Computed values

* In2Ga2BAs5 (I-4m2): GAM volume per atom 24.5 Å^3/atom
* triclinic hafnium niobium vanadium sulfide (Hf₂NbV₅S₁₂) (#1), (001) plane strained biaxially by +3.6%: GGA-PBEsol volume per atom 19.8 Å^3/atom
* L10 VPt, (100) plane strained biaxially by +1.5%: vdW-DF2 volume per atom 15.8 Å^3/atom [expt.: unstrained VPt (P4/mmm): volume 14.08 Å³/atom (diffraction)]
* Na2BaS2 (P-3m1): PET-MAD-S 1.6 (machine-learned potential) volume per atom 26.8 Å^3/atom
* MoCo3 (I4/mmm): PET-OMat-S (machine-learned potential) volume per atom 11.6 Å^3/atom [expt.: MoCo3 (P63/mmc): volume 11.69 Å³/atom (diffraction)]
* rhombohedral Ru-Co compound RuCo₃ (#166): GGA-PBEsol volume per atom 11.3 Å^3/atom
* cubic lutetium fluoride (LuF₃) (#221), R3̄c symmetry prior to optimization: r2SCAN+D3(BJ)-ATM volume per atom 19.3 Å^3/atom
* MgIn2SnN4 (I-42m): DFT-LDA volume per atom 14.6 Å^3/atom
* Pb5S4Te (R-3m), -1% biaxial strain in the (11-20) plane: r²SCAN volume per atom 27.8 Å^3/atom
* CsKBr2 (R-3m): r2SCAN+rVV10 volume per atom 40.6 Å^3/atom
* orthorhombic RuNO₂F₆ (#65), under 1.5 GPa pressure: HSE06+D3(BJ) volume per atom 12.6 Å^3/atom
* rhombohedral Ga₃AlP₂As₂ (#160): GGA-PBEsol volume per atom 21.4 Å^3/atom
* nine-layer rhombohedral barium ruthenate: HSE volume per atom 13.5 Å^3/atom [expt.: volume 13.78 Å³/atom (diffraction)]
* Ti3VC2Ge2 (P3m1): r²SCAN volume per atom 12.9 Å^3/atom
* tetragonal barium strontium tin oxide (BaSr₂SnO) (#123): r²SCAN volume per atom 29.2 Å^3/atom
* tetragonal barium strontium magnesium oxide (Ba₂SrMgO) (#123): LAK volume per atom 34.5 Å^3/atom